Na₄Zr₂Ge₄SO₁₃ [P1] by r2SCAN+D3(BJ) → computed widest gap near the Fermi level 4.102 eV, computed gap between filled and empty levels 4.102 eV
Cs₂K₂HgAs₂ [R3̄m], neutral V_Hg center, 28-atom cell by DD-r2SCANH (remark: doubtful) → computed widest gap near the Fermi level 1.141 eV
CaVO₂ [C2/m], Ti_V center, 1 in 8 by hybrid DFT (HSE06) → computed widest gap near the Fermi level 1.853 eV, computed gap between filled and empty levels 1.853 eV, largest spin moment on one atom 2.374 μB
ordered Ge₀.₆₈₇₅Si₀.₃₁₂₅ [Cm] by DFT (PBEsol) → computed widest gap near the Fermi level 0.355 eV, computed gap between filled and empty levels 0.355 eV
Be₂ZnTe₃ [Cc], neutral V_Be center (site 2 of 2), 36-atom cell by B1WC (remark: doubtful: a hybrid seldom loses a moment, so this one has probably kept a false state from its start) → computed widest gap near the Fermi level 2.415 eV, computed gap between filled and empty levels 0.000 eV, net spin moment of the cell 0.000 μB, largest spin moment on one atom 0.002 μB
orthorhombic perovskite BaTiO₃ by WC → computed widest gap near the Fermi level 2.334 eV, computed gap between filled and empty levels 2.334 eV [observed: BaTiO3 (P4mm): band gap = 3.3 eV (n-type)]
SnGe₆S₃Te₄ [Cm] by DFT (r2SCAN) → computed widest gap near the Fermi level 0.247 eV, computed gap between filled and empty levels 0.247 eV
Si2CN4 [Aea2], Sn substituting for C, 1 in 4 by HISS+SOC → computed widest gap near the Fermi level 3.910 eV, computed gap between filled and empty levels 3.910 eV
Cs₂GeBr₆ [Fm3̄m] by r2SCANh → computed widest gap near the Fermi level 2.932 eV, computed gap between filled and empty levels 1.856 eV
TiSiC₂ [P4̄m2], neutral V_Si center, 32-atom cell by hybrid DFT (HSE06) (remark: doubtful: the moment doesn't fit the electron count, so bands are partly filled on this k-mesh) → computed widest gap near the Fermi level 0.375 eV, computed gap between filled and empty levels 0.000 eV, net spin moment of the cell 3.5 μB, largest spin moment on one atom 0.293 μB
β-MgMoO₄, Zn_Mg center (site 2 of 2), 1 in 4 by DSH → computed widest gap near the Fermi level 6.771 eV, computed gap between filled and empty levels 6.771 eV [observed: MgMoO4 (C2/m): optical gap = 4.97 eV (the energy at which the edge's Urbach tails converge, from 100 to 500 K, by optical absorption, on a single crystal)]
HfZr2SnSe8 [P-3m1], Ga substituting for Sn, 1 in 4 by r2SCAN+rVV10 (remark: doubtful: the moment doesn't fit the electron count, so bands are partly filled on this k-mesh) → computed widest gap near the Fermi level 0.558 eV, computed gap between filled and empty levels 0.000 eV
orthorhombic Cd₂SnO₄, Al_Sn center, 1 in 4 by LC-ωPBE (remark: doubtful: a hybrid seldom loses a moment, so this one has probably kept a false state from its start) → computed widest gap near the Fermi level 3.935 eV, computed gap between filled and empty levels 0.000 eV, net spin moment of the cell 0.000 μB, largest spin moment on one atom 0.057 μB
ordered ZrBr₂.₅Cl₀.₅ [Amm2], neutral V_Cl center, 32-atom cell by HSE06+D3(BJ) (remark: doubtful) → computed widest gap near the Fermi level 0.228 eV
In₂AlP₃ [P3m1], Cd_In center (site 3 of 4), 1 in 16 by hybrid DFT (HSE06) → computed widest gap near the Fermi level 1.769 eV, computed gap between filled and empty levels 0.000 eV
SrSc2Te4 [P21/m] by PBE0-1/3 → computed widest gap near the Fermi level 1.871 eV, computed gap between filled and empty levels 1.871 eV
chalcopyrite AgGaSe₂, Sn_Ga center, 1 in 8 by hybrid DFT (HSE06) → computed widest gap near the Fermi level 0.857 eV, computed gap between filled and empty levels 0.000 eV [observed: undoped AgGaSe2 (I-42d): band gap = 1.8 eV]
Rb3NaRu2O8 [P-3m1] by B3PW91 (remark: doubtful) → computed widest gap near the Fermi level 2.660 eV
SrAl₂Ge₂O₈ [P3̄], N_O center (2-fold site), 1 in 24 by hybrid DFT (HSE06) (remark: doubtful) → computed widest gap near the Fermi level 2.173 eV
orthorhombic LaGaO3 [Pnma], Ge substituting for O (site 1 of 2), 1 in 24 by DFT (r2SCAN) → computed widest gap near the Fermi level 2.204 eV, computed gap between filled and empty levels 2.204 eV [observed: undoped LaGaO3 (orthorhombic perovskite, Pnma): band gap = 4.4 eV]
Na₂NiO₂ [Cmc2₁] by hybrid DFT (HSE06) → computed widest gap near the Fermi level 3.822 eV, computed gap between filled and empty levels 3.822 eV
CdZn₆O₇ [C2], neutral V_O center (site 2 of 4), 28-atom cell by hybrid DFT (HSE06) → computed widest gap near the Fermi level 2.330 eV, computed gap between filled and empty levels 2.330 eV
Pb₆S₅Se [P3̄m1], I_S center (site 2 of 3), 1 in 15 by r2SCAN+rVV10 → computed widest gap near the Fermi level 0.562 eV, computed gap between filled and empty levels 0.000 eV
ZnSiO₃ [Ibam], Cu_Zn center, 1 in 8 by DD-RSH-CAM (remark: doubtful) → computed widest gap near the Fermi level 8.621 eV